Relaxed structures from a DFT study of α-Ga2O3 (R-3c) with W on 1.56% of the Ga sites (6.5×10²⁰ cm⁻³); periodic array of neutral dopants, at the undoped r2SCAN lattice

They can include metastable forms, forms that only their symmetry keeps from distorting, and reference structures, such as a clean host or a free molecule. Many lattices were held, and may come from another functional.

A doped cell (63 Ga, 96 O and 1 W atoms, net moment 2.9 μB), relaxed in r2SCAN on the undoped crystal's lattice:
160
Lattice="9.971 5.7568 4.4812 -9.971 5.7568 4.4812 0 -11.5135 4.4812" pbc="T T T"
O 0.753 -1.569 1.121
O 0.98 1.44 1.121
Ga -0.002 0 1.944
Ga -0.001 -2.877 2.535
Ga -2.488 1.446 2.529
Ga 2.492 1.438 2.545
O -3.468 0.015 3.337
O -0.755 -7.33 3.362
O 1.725 -5.612 3.364
O -0.977 -4.32 3.359
O -3.246 -3.008 3.365
O 1.734 -3.004 3.361
O -0.755 -1.308 3.36
O 4.229 -1.307 3.362
O 1.512 -0.001 3.362
O -5.741 1.314 3.359
O -0.752 1.313 3.353
O 4.229 1.311 3.362
O -3.245 3.011 3.362
O 1.739 3.009 3.36
O 6.721 3.007 3.362
O -5.973 4.3 3.364
O 4.007 4.317 3.362
Ga -0.002 -5.762 4.189
Ga -2.492 -1.422 4.174
Ga 2.494 -1.439 4.187
Ga -4.981 2.879 4.189
Ga 0.002 2.879 4.182
Ga 4.986 2.878 4.193
Ga 0 -8.635 4.774
Ga -2.464 -4.321 4.76
Ga 2.49 -4.312 4.78
Ga -4.997 0.027 4.76
Ga 0.012 0.004 4.774
Ga 4.985 0 4.779
Ga -7.482 4.313 4.78
Ga -2.493 4.317 4.774
Ga 2.493 4.318 4.779
Ga 7.479 4.317 4.779
O -1.734 -8.766 5.598
O 3.245 -8.767 5.609
O 0.762 -7.069 5.6
O -1.497 -5.764 5.6
O 3.471 -5.747 5.613
O -4.181 -4.546 5.565
O 0.758 -4.447 5.604
O 5.742 -4.447 5.602
O -1.731 -2.746 5.605
O 3.25 -2.746 5.603
O 0.986 -1.44 5.602
O 5.964 -1.443 5.594
O -3.943 -1.348 5.565
O -6.727 -0.126 5.605
O -1.708 -0.108 5.606
O 3.248 -0.126 5.603
O -9.217 1.574 5.602
O -4.231 1.585 5.6
O 0.759 1.573 5.592
O 5.737 1.569 5.602
O -6.499 2.88 5.604
O -1.512 2.881 5.598
O 3.476 2.882 5.602
O 8.456 2.876 5.603
O -4.23 4.195 5.6
O 0.754 4.192 5.594
O 5.743 4.184 5.602
O -6.73 5.879 5.613
O -1.737 5.885 5.602
O 3.252 5.885 5.603
O 8.239 5.886 5.594
O -4.001 7.194 5.609
O 0.982 7.193 5.603
Ga -2.485 -7.198 6.423
Ga 2.493 -7.191 6.43
Ga 0.007 -2.88 6.427
Ga 4.987 -2.876 6.425
Ga -7.48 1.446 6.427
Ga -2.495 1.447 6.423
Ga 2.491 1.446 6.422
Ga 7.473 1.435 6.422
Ga -4.99 5.754 6.43
Ga 0.001 5.755 6.425
Ga 4.992 5.754 6.422
W -4.986 -2.878 6.476
Ga -4.979 -5.81 7.009
Ga 0.004 -5.758 7.018
Ga 4.985 -5.755 7.026
Ga -7.527 -1.418 7.009
Ga -2.45 -1.407 7.009
Ga 2.494 -1.439 7.016
Ga 7.482 -1.447 7.01
Ga -4.987 2.883 7.018
Ga -0.009 2.879 7.01
Ga 4.986 2.878 7.029
Ga -2.491 7.196 7.026
Ga 2.492 7.194 7.016
O -0.978 -7.196 7.839
O -3.244 -5.885 7.843
O 1.739 -5.887 7.843
O 6.722 -5.889 7.841
O -0.745 -4.189 7.846
O 4.229 -4.187 7.844
O -8.46 -2.884 7.843
O 1.517 -2.879 7.843
O 6.498 -2.884 7.834
O -0.737 -1.566 7.845
O 4.231 -1.571 7.841
O -3.253 0.133 7.843
O 1.733 0.128 7.84
O 6.732 0.117 7.818
O -5.97 1.449 7.846
O -0.985 1.441 7.843
O 4.003 1.437 7.846
O 1.721 2.746 7.818
O -3.25 2.751 7.839
O -0.761 4.449 7.834
O 4.228 4.45 7.846
O -3.475 5.758 7.841
O 1.51 5.757 7.841
O -0.755 7.066 7.844
O 1.734 8.76 7.843
O -0.982 10.073 7.843
O -5.748 -4.252 7.886
O -3.415 -2.852 7.886
O -5.794 -1.531 7.886
Ga -7.497 -4.331 8.681
Ga -2.472 -4.327 8.681
Ga 2.492 -4.318 8.668
Ga 7.478 -4.32 8.663
Ga -4.988 0.023 8.681
Ga -0.003 0.004 8.67
Ga 5 -0.009 8.655
Ga -2.494 4.319 8.663
Ga 2.478 4.31 8.655
Ga 0 8.636 8.668
Ga 2.476 1.416 9.241
Ga -4.986 -2.878 9.324
Ga 0.006 -2.879 9.261
Ga 4.983 -2.891 9.256
Ga -2.492 1.439 9.255
Ga -0.009 5.765 9.256
O 3.139 3.016 10.046
O 5.968 -4.322 10.074
O -1.727 -3.011 10.095
O 3.245 -3.012 10.083
O -4.23 -1.305 10.091
O 0.756 -1.311 10.085
O 5.746 -1.345 10.087
O -1.518 -0.004 10.081
O 3.473 -0.006 10.087
O 0.743 1.3 10.081
O -1.739 3.007 10.079
O 0.948 4.332 10.087
O -1.742 5.628 10.074
Ga -2.489 -1.442 10.911
Ga 2.488 -1.444 10.908
Ga -0.006 2.873 10.904
Ga -0.003 -0.003 11.499
O 1.73 -0.138 12.327
O -0.757 1.567 12.32
